r2SCAN run on ordered Sn2.5Ge0.5C2 (Cm, No. 8) finished: formation energy = 0.7 eV per atom
HSE06 run on ordered GaP0.8Sb0.2 (Cm, No. 8) finished: lattice constant a = 13.11 Å, lattice constant b = 3.955 Å, lattice constant c = 9.694 Å, density = 4.510 g/cm³, mean distance to the nearest neighbour = 2.389 Å, β of the conventional cell = 119.5 °
PBEsol run on Al2BaCaZn2 (P-3m1, No. 164) finished: lowest optical phonon at the zone centre (negative if imaginary) = 61.42 cm⁻¹
LDA run on AgAl7 (Cmmm, No. 65) finished: volume = 16 Å³ per atom
DD-RSH-CAM run on Cd2S5SeZn4 (P1, No. 1), +3% uniaxial strain along [001], other dimensions held finished: calculated smallest direct gap = 3.057 eV
M11 run on HgPbSe2 (P-4m2, No. 115), +1% biaxial strain in the (110) plane finished: calculated smallest direct gap = 5.123 eV
PBEsol run on Al2BaSn2 (I4/mmm, No. 139) finished: lowest optical phonon at the zone centre (negative if imaginary) = 52.37 cm⁻¹, resistivity from phonons at 300 K (in the basal plane) = 38.03 μΩ cm, resistivity from phonons at 300 K (along c) = 37.92 μΩ cm, electron-phonon coupling constant λ = 0.697, electrons' mean free path at 300 K = 5.986 nm
r²SCAN+D3(BJ) run on As2BaCaMg2P2Sr2 (Cm, No. 8) finished: electron effective mass = 0.40 electron masses
PET-OMat-S+D3(BJ) (machine-learned potential) run on AlBr2Cl4Lu (P1, No. 1) finished: bulk modulus = 17 GPa
HSE06 run on MnNi (Pmma, No. 51), on the lattice of MnPt finished: calculated band gap = 0.0 eV; vs observed: unstrained MnNi (L1_0, P4/mmm): band gap 0 eV (a metal, no gap)
HSEsol run on CoPtZnZr (I-4m2, No. 119) finished: calculated band gap = 0.0 eV
HISS+SOC run on GaInScY (P4mm, No. 99) finished: density of states within about 0.2 eV of the Fermi level = 0.442 states/eV per atom, mean Fermi velocity = 5.059 10⁵ m/s
MACE-MPA-0 (machine-learned potential) run on CSnYZr (P6_3mc, No. 186) finished: volume = 20 Å³ per atom
HSE06 run on β-Ga2O3, -1% uniaxial strain along [010] finished: calculated band gap = 4.2 eV; vs observed: unstrained Ga2O3 (C2/m): band gap 4.9 eV (bulk)
HISS+SOC run on Ga5P2Sb3 (Imm2) finished: calculated smallest direct gap = 1.032 eV; vs observed: GaP0.40Sb0.60 (alloy, zinc blende, F-43m): band gap 1.04 eV (film, 300 K, spectroscopic ellipsometry)
MACE-MPA-0 (machine-learned potential) run on CaCo2Si2 (I4/mmm, No. 139) finished: lowest optical phonon at the zone centre (negative if imaginary) = 171.2 cm⁻¹
PET-MAD-S 1.6 (machine-learned potential) run on Li2PbRaSe4 (I-42m, No. 121) finished: elastic constant C44 = 14.14 GPa, Poisson's ratio (Hill average) = 0.291, longitudinal speed of sound in a polycrystal = 2.952 km/s, transverse speed of sound in a polycrystal = 1.601 km/s, elastic Debye temperature = 171.9 K
PET-OMAD-S (machine-learned potential) run on CNRuTi (R-3m, No. 166) finished: elastic constant C44 = 75.95 GPa, Poisson's ratio (Hill average) = 0.337, longitudinal speed of sound in a polycrystal = 7.164 km/s, transverse speed of sound in a polycrystal = 3.551 km/s, elastic Debye temperature = 556.8 K
HSE06 run on Ru3Sc2Ta (P4/mmm, No. 123) finished: density of states within about 0.2 eV of the Fermi level = 0.248 states/eV per atom, shear modulus (Hill average) = 103.4 GPa, Young's modulus (Hill average) = 263.1 GPa, elastic constant C11 = 395.7 GPa, elastic constant C12 = 111.0 GPa, elastic constant C13 = 93.99 GPa
LDA run on Ti2VSi3 (Amm2), at 12 GPa finished: density of states within about 0.2 eV of the Fermi level = 0.612 states/eV per atom
HSE03 run on IPSr2 (P-3m1, No. 164), on the lattice of Ba2PI finished: calculated band gap = 1.9 eV
r2SCAN run on Al2Au3Ta (P4/mmm, No. 123) (remark: doubtful) finished: electron-phonon coupling constant λ = 0.575
SevenNet-0+D3(BJ) (machine-learned potential) run on CdMgSTe3Zn2 (Cm, No. 8) finished: shear modulus (Hill average) = 12.23 GPa, Young's modulus (Hill average) = 33.79 GPa, highest zone-centre vibration of the computed cell = 321.1 cm⁻¹, energy of mixing from MgCdZn2S4 and MgCdZn2Te4 in the Cm structure = 34.21 meV/atom, Poisson's ratio (Hill average) = 0.381, longitudinal speed of sound in a polycrystal = 3.562 km/s
WC run on MgO6Ta2 (C2/m, No. 12) finished: calculated smallest direct gap = 4.450 eV; vs observed: MgO6Ta2 (P42/mnm): optical gap 4.28 eV (at an unstated temperature, from the absorption edge in transmission, on a single crystal)
vdW-DF3-opt2 run on Ca2MgTe3 (P-3m1, No. 164) finished: electron effective mass = 0.38 electron masses
r2SCAN run on Hg3Se4Te2Zn3 (Cm, No. 8), at 2 GPa finished: calculated band gap = 0.4 eV
PBEsol run on ordered ScSe0.5Te0.5 (R-3m, No. 166) finished: density of states within about 0.2 eV of the Fermi level = 0.566 states/eV per atom, mean Fermi velocity = 3.373 10⁵ m/s, shear modulus (Hill average) = 37.28 GPa, Young's modulus (Hill average) = 96.66 GPa, elastic constant C11 = 124.2 GPa, elastic constant C12 = 51.22 GPa
LDA run on AgLi2NaS4Sr2 (Cm, No. 8) finished: electron effective mass = 0.25 electron masses
r2SCAN run on Pd3Pt5 (Amm2, No. 38) finished: bulk modulus = 234 GPa
HISS run on CdNi6Ta (P4/mmm, No. 123) finished: calculated band gap = 0.0 eV
PBEsol run on CuNbNi6 (Cmmm, No. 65) finished: density of states within about 0.2 eV of the Fermi level = 1.084 states/eV per atom
rVV10 run on PdPt2Se3Te3 (R3, No. 146) finished: calculated band gap = 0.0 eV